Computed values

[r²SCAN+rVV10] Cd3HgSe2Te2 (space group Amm2): calculated max. energy gap near E_F = 0.418 eV, calculated electronic gap between occupied and empty levels = 0.418 eV
[HSE06] La3AlO6 (space group #36): calculated max. energy gap near E_F = 5.841 eV, calculated electronic gap between occupied and empty levels = 5.841 eV
[r2SCAN] Mg2PbMnO6 (space group R3), In substituting for Mg (site 1 of 2), 1 in 8 (remark: doubtful: the moment doesn't fit the electron count, so bands are partly filled on this k-mesh): calculated max. energy gap near E_F = 1.596 eV, calculated electronic gap between occupied and empty levels = 0.000 eV
[DD-PBE0] H6AlO4I (space group C2/c), Hg substituting for Al, 1 in 4: calculated max. energy gap near E_F = 4.403 eV, calculated electronic gap between occupied and empty levels = 1.998 eV, net spin magnetization integrated over the cell = 1 Bohr magnetons, maximum atom-resolved spin moment = 0.293 Bohr magnetons
[HSE06] AgZn2InTe4 (space group I-42m), Cu substituting for Zn, 1 in 8: calculated max. energy gap near E_F = 1.385 eV, calculated electronic gap between occupied and empty levels = 0.000 eV
[HSE06] lanthanum copper oxytelluride (space group #129), arsenic on the tellurium site, 1 in every 8 substituted: calculated max. energy gap near E_F = 1.995 eV, calculated electronic gap between occupied and empty levels = 0.000 eV [experiment: undoped LaCuOTe (P4/nmm): band gap 2.4 eV (powder, optical measurement)]
[HSE06] TaRuFeAl (space group #216), neutral aluminum-on-iron antisite, periodic cell with 32 atoms (remark: doubtful): calculated max. energy gap near E_F = 1.228 eV, net spin magnetization integrated over the cell = 0.250 Bohr magnetons, maximum atom-resolved spin moment = 0.238 Bohr magnetons
[PBEsol] Sr2TiPbO6 (space group P21/c), neutral Pb vacancy, 40-atom cell (remark: doubtful): calculated max. energy gap near E_F = 1.189 eV
[HSE06] SrCaY4S8 (space group #160), neutral sulfur self-interstitial, periodic cell with 28 atoms: calculated max. energy gap near E_F = 3.111 eV, calculated electronic gap between occupied and empty levels = 3.111 eV
[HISS] KLaTi2O6 (space group #44), barium on the lanthanum site, 1 in every 4 substituted (remark: doubtful: the cells may be in different spin or electronic states, so their differences needn't come from the stated change): calculated max. energy gap near E_F = 3.944 eV
[GW (G₀W₀@r²SCAN)] SrPO3F (space group P21/c), S substituting for F, 1 in 4: calculated max. energy gap near E_F = 4.438 eV, calculated electronic gap between occupied and empty levels = 3.100 eV
[MVS] sodium tetraselenide (space group #122), magnesium on the sodium site (site 1 of 2), 1 in every 16 substituted (remark: doubtful: the k-mesh, or the interpolation on it, may be too coarse): calculated max. energy gap near E_F = 1.132 eV
[HSE06] BaIn2Te4 (space group #66): calculated max. energy gap near E_F = 1.722 eV, calculated electronic gap between occupied and empty levels = 1.722 eV
[HSE06] BaBiO3 (space group R3), Se substituting for Bi (site 2 of 2), 1 in 8: calculated max. energy gap near E_F = 1.333 eV, maximum atom-resolved spin moment = 0.146 Bohr magnetons
[r²SCAN0] polonium dioxide (space group #225), bismuth on the polonium site, 1 in every 16 substituted: calculated max. energy gap near E_F = 1.732 eV, calculated electronic gap between occupied and empty levels = 1.441 eV, net spin magnetization integrated over the cell = 1 Bohr magnetons, maximum atom-resolved spin moment = 0.181 Bohr magnetons
[HSE06] Ga7AlP6As2 (space group Cmm2), B substituting for Ga (site 5 of 5), 7.14% B: calculated max. energy gap near E_F = 1.868 eV, calculated electronic gap between occupied and empty levels = 1.868 eV